DFT results

HSE06@PBE gives In5Ga3Te8 in C2 a calculated band gap of 0.47 eV. r2SCAN+SOC gives Al4NPSb2 in R3m (at 1 GPa) an average DOS within approximately ±0.2 eV of the Fermi level of 0.091 states/eV per atom. PBE predicts that a two-dimensional crystal of ordered Sb2S1.5Se1.5 (+1% biaxial strain in its plane) has a calculated band gap of 0.96 eV. GLLB-SC gives ordered Sc0.5Ga0.5N in P3m1, no. 156 (+2% biaxial strain in the (11-20) plane) a calculated minimum vertical band gap of 3.316 eV. SevenNet-0 (machine-learned potential) gives TiCaO2Te in P3m1, no. 156 (+6.75% shear strain between [0001] and [1-100]) (remark: without LO-TO splitting) a top zone-centre optical mode of 530 cm⁻¹. HSE06@PBE predicts that NaLiAl2O4 (sodium lithium aluminum oxide) in Pc, no. 7 (+2% biaxial strain in the (100) plane) has a calculated band gap of 5.51 eV. PBEsol gives Ni3Zn3Ge2 (nickel zinc germanide) in Pm, no. 6 (+1.5% biaxial strain in the (001) plane) an average DOS within approximately ±0.2 eV of the Fermi level of 0.400 states/eV per atom, a strain energy of 2.942 meV per atom and a mean biaxial stress (tension positive) of 2.561 GPa. PBEsol gives aragonite-type lanthanum orthoborate (at 3 GPa) a wavenumber of the lowest-lying optical phonon at the Brillouin zone centre (negative if imaginary) of 105.8 cm⁻¹. LDA gives Nb2S3Se in P-6m2 (P-6m2 order with 15% unlike pairs) (remark: doubtful) an average DOS within approximately ±0.4 eV of the Fermi level of 0.702 states/eV per atom. PBEsol+D3 predicts that ordered InP0.25As0.75 in Amm2, no. 38 has a calculated band gap of 0.00 eV. PBEsol gives WCoSi (tungsten cobalt silicide) in Amm2, no. 38 (+1.6% uniaxial strain along [010], other dimensions held) an average DOS within approximately ±0.4 eV of the Fermi level of 0.618 states/eV per atom. PBE predicts that the Ti-Co-Be compound TiCo2Be in Fm-3m, no. 225 (remark: doubtful) has an average DOS within approximately ±0.2 eV of the Fermi level of 0.174 states/eV per atom. LDA predicts that ordered W0.5Mo0.5N in P-3m1, no. 164 (+2.4% biaxial strain in the (10-10) plane) has an average DOS within approximately ±0.2 eV of the Fermi level of 0.504 states/eV per atom and a mean Fermi velocity ⟨vF⟩ of 6.671 10⁵ m/s. PBE+D3(BJ) gives 2H-WSe2 in P63/mmc (+2% biaxial strain in the (0001) plane) a V/N of 20.4 A^3/atom. Measurements on unstrained WSe2 (P63/mmc) find a volume of 20.26 Å³/atom (diffraction). PBEsol gives cubic perovskite potassium trifluorochromate(II) (at 4 GPa) an average DOS within approximately ±0.2 eV of the Fermi level of 0.172 states/eV per atom, a spin polarization near the Fermi level of 100 % and a max. atomic spin moment ms of 3.502 μ_B. Experiment gives KCrF3 (monoclinic perovskite (I112/m), C2/m) at ambient pressure an ordered moment of 3.34 μB (for Cr, 10 K, neutron powder diffraction). PBEsol predicts that the Ag-Al compound AgAl3 in Cmmm, no. 65 (+1.6% uniaxial strain along [010]) has a V/N of 16.4 A^3/atom. WC predicts that W2CoSi in F-43m has a total magnetic moment per atom of 0.22 μ_B/atom. PBE predicts that BaSrGe2O6 in P4/mmm has an a-axis lattice constant of 3.911 Å, a c of 7.815 Å, a calculated density of 6.475 g/cm^3 and a mean NN distance of 2.103 Å. r²SCAN predicts that TaMoW2 in Pmmm (on the lattice of TaNbW2) has a mean NN distance of 2.788 Å and an average nearest-neighbor distance at the 8-coordinate Mo site of 2.795 Å. PBEsol gives the Mn-Fe-Pt-Ni compound MnFePtNi9 in P4mm, no. 99 an E_form of -0.07 eV atom⁻¹. PBE+D3(BJ) predicts that Ag2Cl3 (silver chloride) in R-3c, no. 167 (remark: doubtful: it includes the strain energy of another functional's geometry) has an E_form of -0.47 eV atom⁻¹. PBEsol predicts that Na2IrO3 (sodium iridate) in C2/m, no. 12 (+2.4% uniaxial strain along [010]) has an average DOS within approximately ±0.4 eV of the Fermi level of 0.479 states/eV per atom, a spin polarization near the Fermi level of -36.97 %, a max. atomic spin moment ms of 0.432 μ_B, a strain energy of 2.678 meV per atom and an axial stress under uniaxial loading (tensile positive) of 3.335 GPa. In experiments on unstrained Na2IrO3 (C2/m), the ordered moment is 0.22 μB (single crystal, for Ir, single-crystal neutron diffraction). PET-OMAD-S (machine-learned potential) gives Li2Ge5 (lithium germanide) in P4/mbm, no. 127 a wavenumber of the lowest-lying optical phonon at the Brillouin zone centre (negative if imaginary) of 27.80 cm⁻¹. PBEsol gives Pt2Ge (platinum germanide) in Pnma, no. 62 an average DOS within approximately ±0.4 eV of the Fermi level of 0.243 states/eV per atom.